CuSr2O2Cl (R-3m, #166), S_O, substituted fraction x = 1/8; r2SCAN; unit-cell parameter a: 4.082 Å; cell length c: 27.85 Å; d_avg (doped site to nearest atom): 2.036 Å; change in average atomic volume: 5.002 %
In4Se3S (P-6m2, #187); r²SCAN+D3(BJ); unit-cell parameter a: 3.983 Å; cell length c: 33.59 Å
V3MgO4F4 (Pm, #6); r2SCAN; unit-cell parameter a: 4.729 Å; cell parameter along the b axis: 3.011 Å; cell length c: 9.650 Å
Cu6Mg6Ca (C2/m, #12), Zn_Cu (site 2 of 2), substituted fraction x = 1/12; r2SCAN; unit-cell parameter a: 10.59 Å; cell parameter along the b axis: 9.175 Å; cell length c: 5.185 Å; mean dopant–neighbour distance over the 10 closest atoms: 2.725 Å; change in average atomic volume: 0.840 %
AuNb3N (R-3m, #166), Al_Au, substituted fraction x = 1/7; r2SCAN; unit-cell parameter a: 5.992 Å; cell length c: 7.352 Å; mean dopant–neighbour distance over the 12 closest atoms: 2.973 Å; change in average atomic volume: -0.105 %
Ga8PAs7 (P2, #3), Cd_Ga (site 3 of 4), substituted fraction x = 1/16; r2SCAN; unit-cell parameter a: 7.998 Å; cell parameter along the b axis: 5.657 Å; cell length c: 8.965 Å; mean dopant–neighbour distance over the 4 closest atoms: 2.572 Å; change in average atomic volume: 1.226 %
Al4PtRu3 (Pmmm, #47), Ge_Al (next to 6 Al, 2 Pt and 6 Ru), substituted fraction x = 1/16; r2SCAN; unit-cell parameter a: 3.042 Å; cell parameter along the b axis: 4.189 Å; cell length c: 8.442 Å; mean dopant–neighbour distance over the 14 closest atoms: 2.775 Å; change in average atomic volume: 0.116 %
Al3ZnTi2 (P2/m, #10); r2SCAN; unit-cell parameter a: 3.862 Å; cell parameter along the b axis: 3.993 Å; cell length c: 6.322 Å; mass per unit volume: 4.329 g/cm^3; ⟨d_NN⟩: 2.733 Å; mean Al–neighbor distance (12 nearest neighbors): 2.798 Å
Zr2Ni2Sb (P4/mbm); r2SCAN; unit-cell parameter a: 6.823 Å; cell length c: 3.688 Å; mass per unit volume: 8.156 g/cm^3; ⟨d_NN⟩: 2.594 Å; min. internuclear distance: 2.421 Å
Nb3Te4 (P63/m, #176), vanadium substituting for Nb, substituted fraction x = 1/12; r2SCAN; unit-cell parameter a: 10.77 Å; cell length c: 3.652 Å; mean dopant–neighbour distance over the 8 closest atoms: 2.836 Å; change in average atomic volume: -0.807 %
CrLiRb2I6 (P-3m1, #164); HSE06; unit-cell parameter a: 8.110 Å; cell length c: 7.083 Å; mass per unit volume: 4.080 g/cm^3; ⟨d_NN⟩: 2.994 Å; min. internuclear distance: 2.754 Å
Ga4In2P5As (R3, #146), N_P (next to 4 Ga), substituted fraction x = 1/10; r2SCAN; unit-cell parameter a: 6.788 Å; cell length c: 19.31 Å; mean dopant–neighbour distance over the 4 closest atoms: 2.081 Å; change in average atomic volume: -4.433 %
ReUB3 (P63/mmc, #194), Y_U, substituted fraction x = 1/6; r2SCAN; unit-cell parameter a: 5.075 Å; cell length c: 5.089 Å; mean dopant–neighbour distance over the 12 closest atoms: 2.680 Å; change in average atomic volume: 0.386 %
NiZnYGe2 (I-4m2, #119), Hf_Y, substituted fraction x = 1/5; r2SCAN; unit-cell parameter a: 3.977 Å; cell length c: 10.39 Å; mean dopant–neighbour distance over the 16 closest atoms: 3.154 Å; change in average atomic volume: -1.892 %
Al3Sc3SiN5 (Cm, #8), two solute atoms far from each other; PBEsol; unit-cell parameter a: 10.84 Å; cell parameter along the b axis: 6.542 Å; cell length c: 9.169 Å; minimum distance between the two silicon atoms: 3.925 Å
AuLa2 (Pnma, #62); r2SCAN; unit-cell parameter a: 7.467 Å; cell parameter along the b axis: 5.183 Å; cell length c: 9.488 Å; vs experiment: a = 7.506 Å (single crystal, 295 K, single-crystal X-ray diffraction, on the paper's own axes)